DFT results

We ran DFT (LDA) on a sheet of GeS in No. 160 (3 layers) (remark: doubtful) and found that its E_vac − E_CBM is 5.58 eV. In the lab, GeS (Pnma) shows an electron affinity of 4.11 eV (photoemission ionisation energy minus band gap).

When a neutral Ga interstitial in Ga3AsSb2 in P3m1 (24-atom cell) is calculated with DFT (PBE), the largest displacement of a host atom is 0.141 angstrom.

When the (100) surface of LaAgOS in P4/nmm (4.1 Å film) is calculated with PBE+D3(BJ), the IP is 4.78 eV.

When a neutral v_{Ti} center in TiVS₄ in No. 164 (under -2.4% of biaxial strain in the (0001) plane, 24-atom cell, from the pure elements) is calculated with PET-MAD-S 1.6 (machine-learned potential) (remark: doubtful: it includes the strain energy of another functional's geometry), the E_form is 7.36 eV.

We ran DFT (LDA) on a Zn_{Al} center in B2 AlNi in No. 221 (1 in 16) and found that its near-Fermi-level density of states (DOS, window half-width ≈ 0.4 eV) is 0.453 states/eV per atom.

When ScNbSi₄(110) surface in No. 22 (4.2 Å film) is calculated with DFT (PBEsol), the near-Fermi-level density of states (DOS, window half-width ≈ 0.2 eV) is 0.615 states/eV per atom.

When In₃P₂As(112̄0) surface in No. 156 (8.5 Å film) is calculated with PET-MAD-S 1.6 (machine-learned potential), the surface energy per unit area is 0.65 J/m².

We ran DFT (PBEsol) on CdSiCS(112̄0) surface in No. 156 (5.0 Å film) and found that its surface energy per unit area is 0.85 J/m².

We ran LAK on Ba substituting for K (6-fold site) in Rb2K2OBr2 in Imm2 (25% Ba) (remark: doubtful) and found that its net spin magnetisation per cell is 0.043 μB and its maximum spin magnetic moment on a single atom is 0.002 μB.

We ran revPBE on MgTi2O4 in Cmcm and found that its volume per atom is 10.2 Å³ per atom.

We ran DFT (PBEsol) on a (11-20) film of Ti (about 7 Å thick, with Al for the outermost Ti) and found that its near-Fermi-level density of states (DOS, window half-width ≈ 0.2 eV) is 0.927 states/eV per atom.

We ran DFT (PBEsol) on a (0001) film of Cu2Al3 (about 10 Å thick, with Sn for the outermost Al) and found that its average nearest-neighbor distance is 2.515 angstrom, its thickness excluding van der Waals radii is 9.189 angstrom and its substituent–host NN distance in the slab is 2.749 angstrom.

We ran optB88-vdW on Zn substituting for Cu in NiCuSi in F-43m (1 in 8) and found that its near-Fermi-level density of states (DOS, window half-width ≈ 0.4 eV) is 0.454 states/eV per atom.

When a neutral V_{Si} center (next to 4 Hf and 4 Si) in ZrSi2-type HfSi₂ (30-atom cell, Si-rich) is calculated with DFT (PBEsol), the E_form is 1.75 eV.

When Cu₂HfP₂(0001) surface in No. 164 (12.1 Å film) is calculated with DFT (PBE), the E_vac − EF is 4.44 eV.

We ran PBE+D3(BJ) on TiSn₂Se₆ in No. 12 and found that its E_form is -0.56 eV/atom.

We ran DFT (PBE) on a neutral V_{As} center in ordered InAs₀.₅Sb₀.₅ in No. 166 (28-atom cell) and found that its near-Fermi-level density of states (DOS, window half-width ≈ 0.4 eV) is 0.469 states/eV per atom.

We ran PBE+D3(BJ) on berndtite (SnS₂) in No. 164 (under -2.4% of biaxial strain in the (0001) plane) and found that its lattice constant a is 3.579 angstrom and its c is 5.916 angstrom. As measured, unstrained SnS2 (CdI2 type, P-3m1) has a = 3.649, c = 5.902 Å (single crystal, X-ray diffraction).

We ran PBEsol0 on a neutral Zr_{Pb} center (site 2 of 2) in Pb₃ZrTi₂O₉ in No. 25 (30-atom cell) and found that its calculated widest gap in the density of states around EF is 3.582 eV and its calculated E_LUMO − E_HOMO is 0.000 eV.

We ran rVV10 on a neutral V_{Sb} center in GeBiSbTe₄ in No. 160 (28-atom cell, from the pure elements) and found that its E_form is 1.36 eV.

We ran PBE+D3 on BiBr₃ in No. 162 and found that its conduction-band effective mass is 0.48 m₀.

We ran DFT (PBE) on a neutral Hᵢ center in rock-salt TiN (32-atom cell, Ti-rich) and found that its E_form is 2.36 eV.

We ran DFT (PBEsol) on FeVSi₂(001) surface in No. 4 (9.1 Å film) (remark: doubtful) and found that its surface energy per unit area is 2.89 J/m².

We ran DFT (r2SCAN) on ordered TiSi₀.₅Ge₀.₅(110) surface in No. 10 (6.8 Å film) and found that its E_vac − EF is 4.31 eV.